DFT (r2SCAN) predicts that Ta5W6Mo in Immm, #71 has a D(E) averaged from about 0.4 eV below to about 0.4 eV above E_F of 0.594 states/eV per atom. SevenNet-l3i5 (machine-learned potential) gives a neutral Sc vacancy (12-fold site) in Sc4ZrCu in P4/mmm (24-atom cell, from the pure elements) a defect formation energy of 1.69 eV. hybrid DFT (HSE06) gives the (11-20) face of Ti2ZrMoC4 in R3m, #160 (film 7.8 angstroms in thickness) (remark: doubtful: it includes the strain energy of another functional's geometry) an E_surf of 3.31 J/m². hybrid DFT (HSE06) predicts that LiCl in P42/mnm, #136 has a calculated smallest valence-to-conduction band gap at the same k-point of 7.284 eV. As measured, LiCl (Fm-3m) has a band gap of 9.5 eV (approximate, exciton absorption not clearly separated, optical absorption). DFT-PBEsol gives the (10-10) face of Nb2CrFe3 in P63/mmc, #194 (film 12.5 angstroms in thickness) a D(E) averaged from about 0.2 eV below to about 0.2 eV above E_F of 1.460 states/eV per atom, a degree of spin polarisation around E_F of -11.65 % and a maximum atom-resolved spin moment of 1.883 μB. r²SCAN+rVV10 gives the (10-10) face of NiZn2Al6 in P-62m, #189 (film 11.9 angstroms in thickness) an E_surf of 1.13 J/m². DFT-PBEsol predicts that SrCa8Mg4 in C2/m, #12 has a D(E) averaged from about 0.4 eV below to about 0.4 eV above E_F of 1.042 states/eV per atom. PET-MAD-S 1.6 (machine-learned potential) gives ZrTa2NbN4 in P4mm, #99 a softest optical mode frequency at q = 0 (negative if unstable) of 50.20 cm^-1. EAM (force field) gives Co2Pd2Ni in R3m a VRH shear modulus G of 56.88 GPa, a polycrystalline Young's modulus (Hill) of 153.5 GPa, a second-order elastic constant C11 of 266.2 GPa, a second-order elastic constant C12 of 132.5 GPa, a second-order elastic constant C13 of 113.3 GPa and a second-order elastic constant C33 of 277.0 GPa. HSE12 predicts that a thin film exposing the (110) face of CsH2N (ca. 10 Å thick, in the ordered crystal's own setting) has a calculated E_gap of 3.09 eV. DFT (r2SCAN) gives the (010) surface of Y3Ru2Ge4 in C2/m (6.4 Å film) a WF of 3.92 eV. DFT (LDA) predicts that the (001) face of perovskite SrIrO3 in Pnma, #62 (film 5.5 angstroms in thickness) has a D(E) averaged from about 0.2 eV below to about 0.2 eV above E_F of 0.706 states/eV per atom. hybrid DFT (HSE06) predicts that CuCrO2 in Cmcm, #63 has a calculated largest energy gap near the Fermi level of 3.252 eV, a calculated gap between the highest occupied and lowest unoccupied levels of 3.252 eV and a maximum atom-resolved spin moment of 2.577 μB. Experimentally, CuCrO2 (R-3m) has an ordered moment of 2.8 μB (single crystal, for Cr, 5 K, neutron diffraction). Experimentally, CuCrO2 (R-3m) has a band gap of 3.2 eV. DFT (r2SCAN) predicts that Ca6RuO8 in Fm-3m, #225 has a D(E) averaged from about 0.4 eV below to about 0.4 eV above E_F of 0.263 states/eV per atom, a degree of spin polarisation around E_F of -100 % and a maximum atom-resolved spin moment of 1.319 μB. DFT (r2SCAN) predicts that the (10-11) face of Mo6Cr7 in R-3m, #166 (film 12.3 angstroms in thickness) has an E_surf of 3.24 J/m². DFT-PBEsol gives Ca9Ag18Cd2Ga16 in I4mm, #107 (close dopant pair) (remark: doubtful) an E_int of the pair (< 0 for attraction) of -0.040 eV. hybrid DFT (HSE06) gives a neutral molybdenum-on-tantalum antisite (MoTa) in TaNb2W4Mo in Pmmm, #47 (32-atom supercell, referenced to the pure elements) (remark: doubtful: it includes the strain energy of another functional's geometry) a defect formation energy of -0.06 eV. DFT (r2SCAN) gives calcium-site barium (BaCa) in SrCaPd4Sn2 in P-6m2, #187 (on 1 of 4 sublattice sites) a D(E) averaged from about 0.4 eV below to about 0.4 eV above E_F of 0.492 states/eV per atom. DFT-PBEsol predicts that calcium-site magnesium (MgCa) in SrCaInN in Cmcm, #63 (on 1 of 8 sublattice sites) has a ΔE_sub of 0.43 eV. DFT (r2SCAN) predicts that the (110) face of TaNbCo in Fmmm, #69 (film 6.4 angstroms in thickness) has a D(E) averaged from about 0.2 eV below to about 0.2 eV above E_F of 1.052 states/eV per atom. DFT-PBEsol gives a neutral oxygen vacancy defect (VO) (next to 1 Ge, 1 Hf and 1 Si) in Hf2GeSiO8 in Cmmm, #65 (24-atom supercell, referenced to the pure elements) a defect formation energy of 3.75 eV. hybrid DFT (HSE06) gives Ca5Ag in P4/mmm, #123 a D(E) averaged from about 0.2 eV below to about 0.2 eV above E_F of 0.865 states/eV per atom. DFT-PBEsol gives aluminum-site zinc (ZnAl) (site 3 of 4) in GaAl2N2As in P3m1, #156 (on 1 of 16 sublattice sites) a D(E) averaged from about 0.4 eV below to about 0.4 eV above E_F of 0.105 states/eV per atom. hybrid DFT (HSE06) gives Ti2Co in I4/mmm, #139 a net spin moment of 0.18 μ_B/atom. rVV10 gives SnPt4Se10 in P-3m1, #164 a second-order elastic constant C33 of 38.70 GPa, a second-order elastic constant C44 of 17.72 GPa and a ν_H of 0.283. DFT (r2SCAN) gives TiMo2Al2 in P4/mbm, #127 a calculated E_gap of 0.00 eV. SOGGA gives barium-site strontium (SrBa) in BaCa2LaAg4 in R-3m, #166 (on 1 of 4 sublattice sites) a D(E) averaged from about 0.4 eV below to about 0.4 eV above E_F of 0.713 states/eV per atom. SevenNet-0 (machine-learned potential) gives the neutral vanadium self-interstitial in Ag3VS3Se in R3m, #160 (32-atom supercell, referenced to the pure elements) a defect formation energy of 0.51 eV. hybrid DFT (HSE06) gives the (001) face of ScPdIn2 in Cmcm, #63 (film 7.3 angstroms in thickness) (remark: doubtful: it includes the strain energy of another functional's geometry) an E_surf of 1.33 J/m². GAM gives sulfur-site iodine (IS) (site 3 of 5) in Hf3S5Te in P3m1, #156 (on 1 of 20 sublattice sites) (remark: doubtful: it includes the strain energy of another functional's geometry) a ΔE_sub of 1.11 eV. hybrid DFT (HSE06) predicts that La3YCu4S4Te4 in P1, #1 has a calculated E_gap of 1.11 eV. HISS gives the (111) surface of NbW in Fd-3m (14.8 Å film) a calculated E_gap of 0.00 eV.